Computed values

Calculations on a neutral vacancy on the Te sublattice (site 1 of 4) in Pb₇Se₃Te₄ in P1 (42-atom cell) with AM05 yield a calculated widest gap near the Fermi level of 0.344 eV and a calculated gap between filled and empty levels of 0.271 eV.

With HSE06, we obtain for rhombohedral BaTiO₃ a calculated widest gap near the Fermi level of 3.794 eV and a calculated gap between filled and empty levels of 3.794 eV. When BaTiO3 (P4mm) is measured, the band gap is 3.2 eV.

With HSE06, we obtain for Li₂CrF₆ in P4₂/mnm (remark: doubtful) a calculated widest gap near the Fermi level of 3.020 eV.

With HSE06, we obtain for a neutral Mn-on-Hf antisite in MnHfF6 in Fm-3m (32-atom cell) (remark: doubtful) a calculated widest gap near the Fermi level of 1.962 eV.

With LDA, we obtain for a Pb-on-Bi substitution (6-fold site) in BiSbTe₃ in Pmn2₁ (1 in 8) a calculated widest gap near the Fermi level of 0.383 eV and a calculated gap between filled and empty levels of 0.000 eV.

Calculations on a Si-on-In substitution in InNbO₄ in Pnc2 (1 in 4) with B1WC yield a calculated widest gap near the Fermi level of 3.094 eV, a calculated gap between filled and empty levels of 0.671 eV, a net spin moment of the cell of 1 μB and a largest spin moment on one atom of 0.695 μB.

Calculations on a neutral vacancy on the Te sublattice in ZnTe₂V₂O₁₀ in P1̄ (30-atom cell) with HSEsol yield a calculated widest gap near the Fermi level of 2.777 eV and a calculated gap between filled and empty levels of 2.777 eV.

With HISS, we obtain for Zn4SSeTe2 in R3m a calculated widest gap near the Fermi level of 1.740 eV and a calculated gap between filled and empty levels of 1.740 eV.

Calculations on a neutral vacancy on the Pb sublattice (site 2 of 2) in Pb₃Sn₂S₅ in Immm (30-atom cell) with HSE06 yield a calculated widest gap near the Fermi level of 0.687 eV and a calculated gap between filled and empty levels of 0.687 eV.

With HSE06, we obtain for a neutral Ba vacancy in BaAl2O4 in Ama2 (42-atom cell) a calculated widest gap near the Fermi level of 5.130 eV, a calculated gap between filled and empty levels of 0.335 eV, a net spin moment of the cell of 2 μB and a largest spin moment on one atom of 0.434 μB. Experimentally, BaAl2O4 (P63) has an optical gap of 6.5 eV (roughly, at 10 K, by ultraviolet excitation spectroscopy, on a powder).

With HSE06, we obtain for W substituting for Nb in NbGaF6 in P312 (1 in 6) a calculated widest gap near the Fermi level of 2.120 eV, a calculated gap between filled and empty levels of 1.204 eV, a net spin moment of the cell of 1 μB and a largest spin moment on one atom of 0.821 μB.

With HSE06, we obtain for an As-on-Te substitution (site 2 of 3) in Cd₈Se₃Te₅ in Cm (1 in 10) a calculated widest gap near the Fermi level of 1.145 eV and a calculated gap between filled and empty levels of 0.000 eV.

With r²SCAN, we obtain for Ag₂In₂S₃Se in C2 a calculated widest gap near the Fermi level of 0.724 eV and a calculated gap between filled and empty levels of 0.724 eV.

Calculations on a neutral vacancy on the Al sublattice (site 4 of 5) in GaAl₅P₂As₄ in P3m1 (48-atom cell) with r2SCAN+D3(BJ)-ATM (remark: doubtful: the moment doesn't fit the electron count, so bands are partly filled on this k-mesh) yield a calculated widest gap near the Fermi level of 1.144 eV and a calculated gap between filled and empty levels of 0.000 eV.

Calculations on Mg₃HgS₄ in Pmn2₁ with HISS yield a calculated widest gap near the Fermi level of 3.702 eV and a calculated gap between filled and empty levels of 3.702 eV.

Calculations on a Sb-on-Mg substitution in double perovskite Ba₂MgMoO₆ (1 in 4) with PBEsol (remark: doubtful: the moment doesn't fit the electron count, so bands are partly filled on this k-mesh) yield a calculated widest gap near the Fermi level of 1.485 eV and a calculated gap between filled and empty levels of 0.000 eV. In the lab, undoped Ba2MgMoO6 (Fm-3m) shows a band gap of 2.7 eV (powder, diffuse reflectance).

With HSEsol, we obtain for a Te-on-Br substitution in a sheet of YFBr₂ (1 in 18) a calculated widest gap near the Fermi level of 1.935 eV, a calculated gap between filled and empty levels of 1.935 eV, a net spin moment of the cell of 1 μB and a largest spin moment on one atom of 0.600 μB.

Calculations on Ag₂H₂OFI in P2₁ with GW (G0W0@r2SCAN) yield a calculated widest gap near the Fermi level of 2.493 eV and a calculated gap between filled and empty levels of 2.493 eV.

With GW (G0W0@r2SCAN), we obtain for a S-on-O substitution in SrHOBr in C2/m (1 in 8) a calculated widest gap near the Fermi level of 6.234 eV and a calculated gap between filled and empty levels of 6.234 eV.

With HSE06, we obtain for Pb substituting for Pt in PtN2 in Pa-3 (1 in 16) a calculated widest gap near the Fermi level of 2.072 eV and a calculated gap between filled and empty levels of 2.072 eV.

Calculations on CuGa₃As₂Se₂ in P4̄m2 with Hartree-Fock+SOC yield a calculated widest gap near the Fermi level of 6.889 eV and a calculated gap between filled and empty levels of 6.889 eV.

Calculations on CdHgZn₃Te₅ in Cm with HSE06 yield a calculated widest gap near the Fermi level of 1.161 eV and a calculated gap between filled and empty levels of 1.161 eV.

With HSE12, we obtain for As substituting for Se in a sheet of HgTeSe2 (1 in 24) a calculated widest gap near the Fermi level of 1.725 eV, a calculated gap between filled and empty levels of 0.703 eV, a net spin moment of the cell of 1 μB and a largest spin moment on one atom of 0.148 μB.

With HISS, we obtain for Sb substituting for Bi in Cs3Bi2Cl9 in P321 (1 in 4) a calculated widest gap near the Fermi level of 4.164 eV and a calculated gap between filled and empty levels of 4.164 eV. Measurements on undoped Cs3Bi2Cl9 (Pnma) find an optical gap of 3.28 eV (spectroscopic ellipsometry).